Simulation summary

We ran MACE-MPA-0 (machine-learned potential) on BiScO₃ (space group Pm3̄m) and found that its V/N is 13.6 A^3/atom. As measured, BiScO3 (C2) has a volume of 13.73 Å³/atom (diffraction). When Ti₄VN₅ (space group R3̄m) (biaxial ε∥ = +0.75%, (112̄0) plane) is calculated with GFN1-xTB (tight binding), the V/N is 8.7 A^3/atom.